Sr2SnO4 (Pbam) by PBEsol+D3(BJ) => E_form -2.6 eV per atom
SrPbMg2O2S2 (P3m1, trigonal) by rVV10 => c33 92.93 GPa, c44 30.45 GPa, Voigt-Reuss-Hill Poisson ratio ν_VRH 0.312
Cu2CdGeSeTe3 (Cm) by HSE06 => E_form -0.3 eV per atom
scheelite lutetium orthovanadate, -2.4% biaxial strain in the (110) plane by PBEsol => minimum optical phonon frequency ω_min at the Γ point (imaginary modes negative) 112.0 cm^-1, ε_∞ (isotropic average) 5.503, zero-frequency electronic refractive index (directional average) 2.346
CsIS2O (Cm, monoclinic) by r²SCAN => D_calc 3.734 g/cm³, mean nearest-neighbor separation 2.386 angstrom, average distance between each O atom and its closest neighbour 1.821 angstrom, average distance between each S atom and its closest neighbour 2.308 angstrom
TiIn4N5 (I-4m2) by PBEsol => average volume per atom 15 Å³/atom
La2Co8AlGa (Immm, orthorhombic) by r²SCAN => magnetic moment 1.0 μB/atom
KBa2O6I (Fm-3m, cubic) by HSE06+BSE => binding energy E_bind of the lowest momentum-direct exciton 1.354 eV, BSE refractive index at 589 nm 1.898
Fr2MgTe2 (Ibam, orthorhombic) by PBEsol => average volume per atom 45 Å³/atom
Hf3NbCN3 (Immm, orthorhombic) by PBEsol => average volume per atom 11 Å³/atom
GaAl4N5 (I-4, tetragonal), at 5 GPa by HSE06+BSE => BSE refractive index at 589 nm 2.214
Zn3InO4 (I-42m, tetragonal) by PBEsol => B_0 129 GPa
VMo (Pm-3m, cubic) by PBEsol => Debye characteristic temperature from elastic data 412.1 K
LaYPt2 (Amm2, orthorhombic), +1.6% biaxial strain in the (001) plane by r²SCAN => DOS near E_F (about ±0.2 eV) 0.640 states/eV per atom, average Fermi velocity 4.914 10⁵ m/s, E_strain 4.715 meV per atom, half-trace of the in-plane stress tensor (compression negative) 1.934 GPa
Al4PAs3 (Pmm2, orthorhombic) by GFN1-xTB (tight binding) => average volume per atom 22 Å³/atom
PbGaAlS4 (P4/nbm, tetragonal) by vdW-DF3-opt1 => E_form -0.9 eV per atom
La6AsP3Se2 (C2), +0.8% biaxial strain in the (100) plane by r2SCAN+SOC => average volume per atom 29 Å³/atom
CrCo2Ga (I4/mmm) by HSE06 => DOS near E_F (about ±0.4 eV) 0.365 states/eV per atom, degree of spin polarisation around E_F 32.19 %, max. atomic spin moment m_s 3.387 Bohr magnetons
roquesite (copper indium sulfide), +2% biaxial strain in the (001) plane by evGW0@r2SCAN => computed lowest direct bandgap 0.455 eV [observed: unstrained CuInS2 (chalcopyrite, I-42d): band gap = 1.55 eV (single crystal, optical absorption)]
AgMnO2 (C2/m, monoclinic), -1% biaxial strain in the (100) plane by HSE06 (remark: not the ground state) => minimum optical phonon frequency ω_min at the Γ point (imaginary modes negative) 79.93 cm^-1
GaAl3N2Sb2 (Cmm2, orthorhombic) by MACE-MPA-0 (machine-learned potential) => average volume per atom 19 Å³/atom
Ca2MgO3 (Immm, orthorhombic), at 1.5 GPa by r²SCAN (remark: without LO-TO splitting) => highest phonon wavenumber at q = 0 (without LO–TO splitting) 486 cm^-1
Rb3ScBr6 (R-3) by LDA => computed band gap 3.4 eV
BGe2P (I-42d, tetragonal) by HSE06 => largest normal-mode wavenumber at the simulation cell's Brillouin-zone center 686.7 cm^-1
Cu2NiCo (P4/mmm, tetragonal) by r2SCAN-L => E_form 0.1 eV per atom
rhombohedral graphite (carbon), at 1 GPa by rev-vdW-DF2 => average volume per atom 8 Å³/atom [observed: C (R-3m) at ambient pressure: volume = 8.74 Å³/atom (diffraction)]
antifluorite Na2Se (Fm-3m) by PET-OMAD-S (machine-learned potential) => average volume per atom 26 Å³/atom [observed: volume = 26.31 Å³/atom (diffraction)]
YAu4Ag2 (I4/mmm, tetragonal) by WC => average volume per atom 19 Å³/atom
Au2Cu2SnSb (R3m, rhombohedral) by rev-vdW-DF2 => DOS near E_F (about ±0.2 eV) 0.378 states/eV per atom
CaMgVI6 (P312, trigonal) by vdW-DF2 => E_form -1.4 eV per atom
HfMoS3Te (P3m1, trigonal), at 4 GPa by HSE12s => DOS near E_F (about ±0.2 eV) 0.481 states/eV per atom
V2MoRu (Fm-3m, cubic) by r²SCAN => bulk resistivity at room temperature 15 μΩ cm